DFT results

## Sr2AuZn2Sb3 in P63/mmc, at 0.5 GPa
r2SCAN results
volume: 28 Å³ per atom

## Cs2BaCdAs2 in Pccm
HSE06 results
volume: 38 Å³ per atom

## VPO5 in P4/nmm, starting from the P4/n structure
HSE06 results
remark: doubtful: it relaxed to a cell whose proportions differ from the given one's by over 8%
volume: 13 Å³ per atom
measured: VPO5 (Pnma): volume 11.87 Å³/atom (diffraction)

## ScZr2Au3Al3 in Amm2
MACE-MPA-0 (machine-learned potential) results
volume: 19 Å³ per atom

## InSeO3Cl in P21/m
SevenNet-0 (machine-learned potential) results
volume: 19 Å³ per atom

## ordered GeTe0.5Se0.5 in P4/mmm, uniaxially strained by -0.5% along [110]
SCAN+rVV10 results
volume: 24 Å³ per atom

## Li2CdGeSe3Te in Cm
SOGGA results
volume: 25 Å³ per atom

## ordered PbSe0.5Te0.5 in Cm
LDA results
volume: 29 Å³ per atom